{"formula": "tetragonal CGe2Si", "sg": "P-4m2", "case": "uniaxially strained by -2% along [001]", "xc": "GGA-PBEsol", "cell volume per atom [Å3/atom]": 16.1}
{"formula": "hexagonal close-packed titanium", "case": "biaxially strained by -0.8% in the (0001) plane", "xc": "GGA-PBE", "cell volume per atom [Å3/atom]": 17.2, "experiment": "unstrained Ti (P63/mmc): volume = 17.64 Å³/atom (diffraction)"}
{"formula": "tetragonal ordered BeTe0.5Se0.5", "sg": "P-4m2", "xc": "PET-OMAD-S (machine-learned potential)", "cell volume per atom [Å3/atom]": 19.4}
{"formula": "trigonal ordered Ge0.25Si0.75", "sg": "P3m1", "case": "uniaxially strained by -0.5% along [0001]", "xc": "Tersoff (force field)", "cell volume per atom [Å3/atom]": 20.6}
{"formula": "trigonal HfMoC (hafnium molybdenum carbide)", "sg": "P3m1", "xc": "GGA-PBEsol", "cell volume per atom [Å3/atom]": 13.8}
{"formula": "rhombohedral ordered W0.6Mo0.4", "sg": "R-3m", "xc": "GGA-PBEsol", "cell volume per atom [Å3/atom]": 15.6}
{"formula": "trigonal ordered ZnS0.5Te0.5", "sg": "P3m1", "case": "biaxially strained by -1% in the (0001) plane", "xc": "Stillinger-Weber (force field)", "cell volume per atom [Å3/atom]": 24.0}
{"formula": "tetragonal intermetallic TiCuAl2", "sg": "P4/mmm", "xc": "GGA-PBEsol", "cell volume per atom [Å3/atom]": 14.3}
{"formula": "KTaO3", "sg": "Pm-3m", "xc": "GGA-PBEsol", "cell volume per atom [Å3/atom]": 12.7, "experiment": "volume = 12.69 Å³/atom (298 K, diffraction)"}
{"formula": "zinc-blende aluminum arsenide", "case": "biaxially strained by -0.75% in the (110) plane", "xc": "GFN1-xTB (tight binding)", "cell volume per atom [Å3/atom]": 21.5, "experiment": "unstrained AlAs (F-43m): volume = 22.67 Å³/atom (diffraction)"}
{"formula": "rhombohedral intermetallic ScRh", "sg": "R-3m", "xc": "GGA-PBEsol", "cell volume per atom [Å3/atom]": 16.2, "experiment": "ScRh (Pm-3m): volume = 16.45 Å³/atom (diffraction)"}
{"formula": "O3-NaCoO2", "sg": "R-3m", "case": "at 2.5 GPa", "xc": "PET-OMAD-S (machine-learned potential)", "cell volume per atom [Å3/atom]": 9.1}
{"formula": "fluorite cadmium(II) fluoride", "sg": "Fm-3m", "case": "uniaxially strained by -2% along [001]", "xc": "GGA-PBE", "cell volume per atom [Å3/atom]": 13.6, "experiment": "unstrained CdF2 (Fm-3m): volume = 13.03 Å³/atom (diffraction)"}
{"formula": "cubic gallium antimonide", "case": "biaxially strained by -1.2% in the (001) plane", "xc": "PET-MAD-S 1.6 (machine-learned potential)", "cell volume per atom [Å3/atom]": 28.6}
{"formula": "B1 potassium fluoride", "xc": "r²SCAN+D3(BJ)", "cell volume per atom [Å3/atom]": 18.4, "experiment": "volume = 19.11 Å³/atom (diffraction)"}
{"formula": "PtAs2", "sg": "Pa-3", "xc": "GGA-PBEsol", "cell volume per atom [Å3/atom]": 17.9, "experiment": "volume = 17.70 Å³/atom (diffraction)"}